First-principles data

GGA-PBE run on Li2AuNiO4 in I-4m2 finished: formation energy = -0.9 eV per atom
SevenNet-l3i5 (machine-learned potential) run on xenotime YPO4 in I41/amd, #141 finished: elastic constant C44 = 66.18 GPa, Poisson's ratio (Hill average) = 0.313, longitudinal speed of sound in a polycrystal = 7.139 km/s, transverse speed of sound in a polycrystal = 3.726 km/s, elastic Debye temperature = 537.3 K
GGA-PBEsol run on Al3Rh in P4/mmm, #123 finished: formation energy = -0.5 eV per atom
HSE06@PBE run on InS in P63/mmc, #194, two-dimensional structure, 2L finished: electron affinity = 4.5 eV
GGA-PBE run on In5AlN3P3 in P31m, #157 finished: density = 5.137 g/cm³, mean distance to the nearest neighbour = 2.225 Å, lattice constant a = 6.553 Å, lattice constant c = 6.397 Å, mean distance from Al to its nearest neighbour = 2.002 Å, mean distance from In to its nearest neighbour = 2.268 Å
MACE-MPA-0 (machine-learned potential) run on BaAu2PbO4 in C2/m, (010) surface, 5.7 Å film finished: surface energy = 0.4 J/m²
GGA-PBE run on HgTe(10-10) surface in P3221, #154, 15.1 Å thick layer finished: mean distance to the nearest neighbour = 2.743 Å, distance between the film's outermost nuclei = 14.53 Å, shortest distance between two atoms = 2.699 Å
HSEsol run on Hf3SrBa2O9 in Cmmm, #65 finished: calculated widest gap near the Fermi level = 5.076 eV, calculated gap between filled and empty levels = 5.076 eV
PET-OMAD-S (machine-learned potential) run on HfO2 in Pbca, #61 finished: volume = 11 Å³ per atom; vs measured: volume 11.04 Å³/atom (diffraction)
r²SCAN run on YTeCl in P63mc, #186 finished: lattice constant a = 4.259 Å, lattice constant c = 12.51 Å, density = 4.260 g/cm³, mean distance to the nearest neighbour = 2.883 Å, shortest distance between two atoms = 2.831 Å
r²SCAN run on CaNi2P2 in I4/mmm, (100) surface, 3.9 Å film (remark: doubtful: it includes the strain energy of another functional's geometry) finished: surface energy = 1.2 J/m²
rigid-ion Morse (force field) run on MgO in F-43m, (110) surface, 6.4 Å film finished: surface energy = 1.3 J/m²; vs measured: MgO (Fm-3m): mean surface energy 0.957 J/m² (surface free energy, from surface enthalpy and entropy, powder heat capacity calorimetry)
PBE+D3(BJ) run on AlB2P2Sb in P3m1, #156 finished: calculated band gap = 0.4 eV
GGA-PBEsol run on SnFe3, (0001) slab, ~8 Å thick, outermost Sn replaced by Re (remark: doubtful) finished: density of states within about 0.2 eV of the Fermi level = 1.109 states/eV per atom, spin polarisation near the Fermi level = -50.77 %, largest spin moment on one atom = 2.282 μB
rev-vdW-DF2 run on TaHfSe4 in P-3m1, #164, Nb incorporated on the Ta sublattice, 1 of 4 replaced finished: density of states within about 0.4 eV of the Fermi level = 0.362 states/eV per atom
MACE-MPA-0 (machine-learned potential) run on CoTiSi in Pnma, #62 finished: volume = 13 Å³ per atom
r²SCAN run on CdZn5 in P-6m2, neutral Cd vacancy, 24-atom cell finished: mean outward shift of the defect site's first shell of neighbours = -0.069 Å, largest shift of a host atom = 0.138 Å
MACE-MPA-0 (machine-learned potential) run on Sb3AsTa4O16 in P2, #3 finished: formation energy = -2.4 eV per atom
LDA run on LaSrGe4(11-20) surface in P6/mmm, #191, 4.4 Å thick layer finished: surface energy = 0.8 J/m²
revPBE+D3(BJ) run on CuPt-ordered Ga0.5Al0.5As(11-20) surface in R3m, #160, 6.0 Å thick layer (remark: doubtful: it includes the strain energy of another functional's geometry) finished: surface energy = 1.1 J/m²
LDA run on NiSi2 in Fm-3m, #225 (remark: doubtful: it includes the strain energy of another functional's geometry) finished: formation energy = -0.4 eV per atom; vs measured: formation enthalpy -85.8 kJ/mol
GGA-PBE run on Rh, neutral native Rh interstitial, 27-atom cell, μ_i = μ_i(pure element) finished: formation energy = 7.6 eV
GGA-PBEsol run on zinc-blende CdSe in F-43m, (110) surface, 4.4 Å film (remark: doubtful: it includes the strain energy of another functional's geometry) finished: surface energy = 0.3 J/m²
GGA-PBE run on Co3O4 in I41/amd, #141, neutral Co vacancy (4-fold site), 28-atom supercell (remark: doubtful: the cells may be in different spin or electronic states, so their differences needn't come from the stated change) finished: mean outward shift of the defect site's first shell of neighbours = 0.096 Å, largest shift of a host atom = 0.096 Å